formula & symmetry & case & theory & remark & result & measured \\
\hline
CuPtTe$_{4}$ & #10 & Co$_{Cu}$ center, on 1 of 8 sublattice sites & r2SCAN & - & a 5.316 Å; length of lattice vector b 3.995 Å; lattice parameter c 7.044 Å; average distance from the impurity site to the 6 nearest atoms 2.573 Å; per-atom volume change ΔV/V$_{0}$ -1.110 % & - \\
ScRbTe$_{2}$ & #166 & Bi$_{Te}$ center, on 1 of 14 sublattice sites & HSE06 & - & calculated widest DOS gap near the Fermi level E$_{F}$ 1.243 eV; calculated energy of the lowest unoccupied state relative to the highest occupied state 0.000 eV & - \\
GaAl4PAs4 & Cm & (010) surface, 8.0 Å film & PET-OMAD-S (machine-learned potential) & - & E$_{surf}$ 0.8 J/m2 & - \\
Sc4C2F3 & P-3m1 & sheet, 2 layers & HSE06+D3(BJ) & - & electron work function 3.5 eV & - \\
Ca$_{4}$Sb$_{2}$N(100) slab & #139 & d$_{slab}$ = 9.5 Å & r²SCAN+SOC & doubtful: it includes the strain energy of another functional's geometry & E$_{surf}$ 0.8 J/m2 & - \\
cobaltous oxide(11$\bar{2}$0) slab & #186 & d$_{slab}$ = 8.6 Å & HSEsol & not the ground state & largest on-site spin moment 2.455 μB & - \\
AlGa$_{3}$La & #107 & - & LDA & doubtful: it includes the strain energy of another functional's geometry & heat of formation -0.5 eV/atom & - \\
Rh$_{2}$Mg$_{2}$Sr(100) slab & #127 & d$_{slab}$ = 3.9 Å & optB88-vdW & - & density of states N(E) averaged over approximately E$_{F}$ ± 0.2 eV 0.369 states/eV per atom & - \\
ZnAu$_{3}$Y$_{3}$Mg$_{2}$ & #38 & - & HSE06 & - & density of states N(E) averaged over approximately E$_{F}$ ± 0.2 eV 0.585 states/eV per atom & - \\
VHfS$_{2}$Te$_{2}$ & #10 & - & r2SCAN & - & net magnetic moment μ 0.2 μB/atom & - \\
Zr$_{2}$La$_{2}$GeO$_{9}$ & #12 & Zr$_{La}^{0}$ center (14-fold site), 28-atom host supercell & r²SCAN+rVV10 & - & calculated widest DOS gap near the Fermi level E$_{F}$ 3.771 eV; calculated energy of the lowest unoccupied state relative to the highest occupied state 0.000 eV & - \\
MoTa$_{6}$ & #166 & - & rev-vdW-DF2 & - & density of states N(E) averaged over approximately E$_{F}$ ± 0.4 eV 1.185 states/eV per atom & - \\
Zn$_{2}$Ca$_{2}$Sr & #12 & Ba$_{Sr}$ center, on 1 of 5 sublattice sites & vdW-DF2 & - & density of states N(E) averaged over approximately E$_{F}$ ± 0.4 eV 0.875 states/eV per atom & - \\
Sc$_{5}$As$_{4}$Se(010) slab & #71 & d$_{slab}$ = 10.8 Å & rev-vdW-DF2 & doubtful: it includes the strain energy of another functional's geometry & E$_{surf}$ 0.8 J/m2 & - \\
Ir$_{2}$ErSi$_{2}$ & #139 & - & r²SCAN+SOC & - & density of states N(E) averaged over approximately E$_{F}$ ± 0.4 eV 0.660 states/eV per atom; largest on-site spin moment 2.692 μB; largest orbital moment magnitude on any atom 1.020 μB & ordered moment = 8.76 μB (for Er, neutron diffraction and Mössbauer study) \\
bismuth orthoniobate(110) slab & #36 & d$_{slab}$ = 11.3 Å & LDA & - & EA 4.2 eV & - \\
Al$_{2}$In$_{2}$BAs$_{2}$P$_{3}$ & #8 & - & GFN1-xTB (tight binding) & - & volume 21 Å³/atom & - \\
Sr3As2P & P-62m & - & MACE-MPA-0 (machine-learned potential) & - & G$_{H}$ 25.21 GPa; isotropic Young's modulus in the Voigt–Reuss–Hill (VRH) scheme 63.04 GPa; c$_{11}$ 68.13 GPa; c$_{12}$ 28.86 GPa; c$_{13}$ 23.99 GPa; c$_{33}$ 90.65 GPa & - \\
AlIn$_{2}$ & #15 & Ga$_{Al}$ center, on 1 of 8 sublattice sites & r2SCAN & - & density of states N(E) averaged over approximately E$_{F}$ ± 0.4 eV 0.390 states/eV per atom & - \\
PdBi$_{2}$(110) slab & #225 & d$_{slab}$ = 11.9 Å & r2SCAN & - & nearest-neighbor distance averaged over all atoms 2.866 Å; vertical distance between the film's topmost and bottommost nuclei 9.604 Å; shortest nearest-neighbor distance 2.769 Å & - \\
Nb$_{2}$ScLuSi$_{2}$ & #99 & - & LDA & - & density of states N(E) averaged over approximately E$_{F}$ ± 0.4 eV 0.784 states/eV per atom & - \\
InKGe$_{2}$O$_{6}$ & #15 & Cl$_{O}$ center (site 2 of 3), on 1 of 24 sublattice sites & MACE-MPA-0+D3(BJ) (machine-learned potential) & - & energy of substitution 2.0 eV & - \\
Sr2Cu2SSeF2 & P4mm & Zn substituting for Cu, 1 in 8 & vdW-DF3-opt1 & - & energy of substitution 1.1 eV & - \\
PtSn$_{2}$VS$_{8}$ & #8 & sheet, thickness 1 layer & HSE06+D3(BJ) & - & largest on-site spin moment 1.121 μB & - \\
TiTa2Mo3 & P4/mmm & - & LAK & - & density of states N(E) averaged over approximately E$_{F}$ ± 0.4 eV 1.096 states/eV per atom & - \\
Al$_{5}$Ni$_{3}$PtRu(110) slab & #99 & d$_{slab}$ = 8.4 Å & PET-OMat-S (machine-learned potential) & - & E$_{surf}$ 1.5 J/m2 & - \\
Au$_{5}$Pd$_{7}$ & #12 & - & MACE-MPA-0 (machine-learned potential) & without LO-TO splitting & ω$_{max}$(Γ) 172 cm-1 & - \\
Al$_{5}$NiPt$_{2}$Ru$_{2}$(110) slab & #123 & d$_{slab}$ = 6.4 Å & r2SCAN & - & nearest-neighbor distance averaged over all atoms 2.517 Å; vertical distance between the film's topmost and bottommost nuclei 4.466 Å; shortest nearest-neighbor distance 2.420 Å & - \\
AlPd$_{2}$S$_{3}$ & #8 & - & PBEsol & - & heat of formation -0.6 eV/atom & - \\
RuTa$_{3}$ & #223 & Pd$_{Ru}$ center, on 1 of 8 sublattice sites & MACE-MPA-0 (machine-learned potential) & - & energy of substitution 0.1 eV & - \\
Ti3V3C5N & P4/mmm & - & PBEsol & - & density of states N(E) averaged over approximately E$_{F}$ ± 0.4 eV 0.453 states/eV per atom; spin polarisation in the vicinity of the Fermi level 1.02 %; largest on-site spin moment 0.075 μB & - \\
Sn$_{3}$ZnIr$_{4}$Sr$_{2}$ & #115 & Ir$_{Sn}^{0}$ center (4-fold site), 30-atom supercell, referenced to the pure elements & rev-vdW-DF2 & doubtful: it includes the strain energy of another functional's geometry & defect formation energy 0.8 eV & - \\